formula & space group & system & functional & remark & result & measured \\
\hline
manganese disilicide & P4/mmm, no. 123 & - & SevenNet-l3i5 (machine-learned potential) & - & formation energy per atom -0.33 eV per atom & - \\
Y₃OsZn₂ intermetallic & P4/mmm, no. 123 & - & optB88-vdW & without LO-TO splitting & highest phonon wavenumber at q = 0 (without LO–TO splitting) 202 cm-1 & - \\
CaMgSn intermetallic & Pnma, no. 62 & - & DFT (r2SCAN) & - & calculated density 3.766 g/cc; mean nearest-neighbour distance 3.025 Å; unit-cell edge length a 7.870 Å; b-axis length 4.698 Å; lattice parameter c 8.735 Å; average of the 9 shortest interatomic distances from the Sn site 3.158 Å & a = 7.86, b = 4.66, c = 8.74 Å (diffraction, on the paper's own axes) \\
H₂Rb₂SSe & Pm, no. 6 & - & optB88-vdW & - & calculated lowest direct bandgap 2.811 eV & - \\
TlGaCl3F3 & P1 & - & r2SCAN+D3(BJ)-ATM & - & average electron effective mass 0.67 m_e & - \\
Y₂HfIn₃ intermetallic & P4/mmm, no. 123 & - & hybrid DFT (HSE06) & - & calculated Eg 0.00 eV & - \\
FeCu₄In intermetallic & F-43m, no. 216 & - & PET-OMat-S (machine-learned potential) & not the ground state; without LO-TO splitting & highest phonon wavenumber at q = 0 (without LO–TO splitting) 339 cm-1 & - \\
zirconium tantalum carbide (Zr₃TaC) & Pm-3m, no. 221 & - & DFT-LDA & - & calculated Eg 0.00 eV & - \\
ordered In₀.₂₅Ga₀.₇₅As & I-42m, no. 121 & at 6 GPa & hybrid DFT (HSE06) & without LO-TO splitting & highest phonon wavenumber at q = 0 (without LO–TO splitting) 298 cm-1 & - \\
TiCo₂Ni intermetallic & P4/mmm, no. 123 & - & r2SCAN+rVV10 & doubtful & mean atomic volume 11.4 Å³ per atom & - \\
HfAuZn intermetallic & P-6m2, no. 187 & - & DFT (PBEsol) & - & formation energy per atom -0.43 eV per atom & - \\
SnS & P3m1 & - & DFT-LDA & doubtful: it relaxed to a cell whose proportions differ from the given one's by over 8% & formation energy per atom -0.44 eV per atom & SnS (Pnma): formation enthalpy -100 kJ/mol (298 K) \\
ordered In₀.₇₅Al₀.₂₅As₀.₅Sb₀.₅ & Pmm2, no. 25 & - & DFT (r2SCAN) & - & unit-cell edge length a 4.395 Å; b-axis length 4.418 Å; lattice parameter c 12.44 Å; calculated density 5.258 g/cc; mean nearest-neighbour distance 2.665 Å; smallest first-neighbour distance of antimony 2.668 Å & - \\
AlIn3N4 & P-43m & - & SCAN+rVV10 & - & mean atomic volume 14.0 Å³ per atom & - \\
BiSbTe3 & Cm & - & r2SCAN+D3(BJ) & - & average electron effective mass 0.11 m_e & - \\
cesium potassium telluride (CsKTe) & P4₂/mmc, no. 131 & - & MACE-MPA-0 (machine-learned potential) & - & formation energy per atom -1.02 eV per atom & - \\
ordered CaCuAs₀.₅Sb₀.₅ & P-6m2, no. 187 & +2.4% (10-10) biaxial strain, out-of-plane dimension fixed & MACE-MPA-0 (machine-learned potential) & - & lowest q = 0 optical phonon frequency ν_opt (minus sign if imaginary) 61.63 cm-1 & - \\
Mg₇Se₂Te₅ & R3m, no. 160 & - & hybrid DFT (HSE06) & - & mean atomic volume 31.5 Å³ per atom & - \\
ScCu5 & F-43m & - & DFT (r2SCAN) & - & unit-cell edge length a 6.815 Å; calculated density 7.613 g/cc; mean nearest-neighbour distance 2.539 Å & - \\
ordered K₂PtSe₀.₅S₁.₅ & C2, no. 5 & - & r2SCAN+SOC & - & formation energy per atom -1.10 eV per atom & - \\
Al3Sc2Au2Zn & P-4m2 & - & DFT (PBEsol) & - & K0 107 GPa & - \\
Heusler AlCo₂Ta & - & - & BEEF-vdW & - & mean atomic volume 13.3 Å³ per atom & - \\
Pb7Ge4Si & P3m1 & on the lattice of Sn7Ge4Si & hybrid DFT (HSE06) & - & density of states within about 0.4 eV of the Fermi energy 0.161 states/eV per atom & - \\
HfNNbSi & R3m, no. 160 & - & MACE-MPA-0 (machine-learned potential) & - & lowest q = 0 optical phonon frequency ν_opt (minus sign if imaginary) 88.53 cm-1 & - \\
gallium antimonate & F-43m, no. 216 & - & PET-OMAD-S (machine-learned potential) & - & vL (polycrystal) 6.272 km/s; aggregate shear-wave velocity VS 2.485 km/s; θD from the mean sound velocity 286.6 K & - \\
CdCu₂S₂Se₂Sn & C2, no. 5 & +1.5% equibiaxial strain in (001) & DFT (r2SCAN) & - & unit-cell edge length a 12.70 Å; b-axis length 5.792 Å; lattice parameter c 5.632 Å; calculated density 5.214 g/cc; mean nearest-neighbour distance 2.393 Å; smallest first-neighbour distance of sulfur 2.294 Å & - \\
CaMg2Pt2 & I4/mmm & - & hybrid DFT (HSE06) & - & density of states within about 0.4 eV of the Fermi energy 0.280 states/eV per atom & - \\
strontium indium phosphide (SrIn₂P₂) & R-3m, no. 166 & - & DFT (r2SCAN) & - & unit-cell edge length a 4.129 Å; lattice parameter c 26.86 Å; calculated density 4.762 g/cc; mean nearest-neighbour distance 2.728 Å & - \\
AsCaGePd₂ & Fmm2, no. 42 & - & DFT (r2SCAN) & - & lattice parameter c 10.17 Å; calculated density 7.079 g/cc; mean nearest-neighbour distance 2.630 Å; mean Ge–neighbor distance (5 nearest neighbors) 2.485 Å & - \\
wurtzite ZnSe & P63mc & - & DFT (r2SCAN) & without LO-TO splitting & highest phonon wavenumber at q = 0 (without LO–TO splitting) 214 cm-1 & ZnSe (zinc blende, F-43m): highest zone-centre phonon 205 cm⁻¹ (powder, 300 K, Raman scattering) \\
Hf₂S₄Se₂Zr & P3m1, no. 156 & - & optPBE-vdW & - & orientationally averaged effective hole mass (harmonic average) 0.323 m_e & - \\
YSc5AlN7 & R3m & - & r2SCANh & - & mean atomic volume 11.3 Å³ per atom & - \\